When calcium astatide (space group P-3m1) ((0001) biaxial strain, ε = +2%) is calculated with HSE06+D3, the calculated Eg is 3.7 eV. We ran DFT (r2SCAN) on ordered TaReS3Te0.5Se0.5 (space group Cm) and found that its density ρ is 7.333 g/cm^3, its ⟨dNN⟩ is 2.444 Å, its unit cell dimension a is 11.80 Å, its unit cell dimension b is 6.503 Å, its length of lattice vector c is 8.874 Å and its interaxial angle β in the conventional cell is 131.1 deg. We ran rVV10 on Co3FeSe4S4 (space group C2/m) (remark: without LO-TO splitting) and found that its highest phonon wavenumber at q = 0 (without LO–TO splitting) is 292 cm-1. When AuCaO2 (space group Cmmm) is calculated with SevenNet-0 (machine-learned potential) (remark: without LO-TO splitting), the highest phonon wavenumber at q = 0 (without LO–TO splitting) is 524 cm-1. When ordered ZnS0.6Se0.4 (space group R3m) is calculated with DFT (PBEsol), the atomic volume is 20 A^3/atom. When δ-tungsten carbide (-2.4% strain applied along the [1-100] axis) is calculated with r2SCAN+SOC, the atomic volume is 10 A^3/atom. In experiments on unstrained WC (P-6m2), the volume is 10.38 Å³/atom (diffraction). We ran BLYP on chalcopyrite cadmium silicon arsenide (+2% strain applied along the [001] axis) and found that its calculated Eg is 0.6 eV. Experimentally, unstrained CdSiAs2 (chalcopyrite, I-42d) has a band gap of 1.55 eV. We ran HSE06+D3 on C4H12Cl2PtS2 (space group P21/c) (at 1 GPa) and found that its calculated Eg is 4.0 eV. When BGaIn3Sb5 (space group R3m) is calculated with DFT (PBEsol), the formation energy per atom is 0.2 eV atom⁻¹. When GaPtSc2 (space group P4/mmm) is calculated with DFT (PBEsol), the formation energy per atom is -0.9 eV atom⁻¹. We ran HISS on CrMn3Nb2Ni6 (space group C2/m) (in the Nb2CrMn3Ru6 lattice) and found that its density of electronic states g(E) within roughly 0.4 eV on either side of the Fermi level is 0.261 states/eV per atom, its spin polarisation near the Fermi level is 14.14 % and its max. atomic spin moment ms is 4.319 μ_B. When Ge2BiNbO6 (space group R3) is calculated with rev-vdW-DF2, the atomic volume is 16 A^3/atom.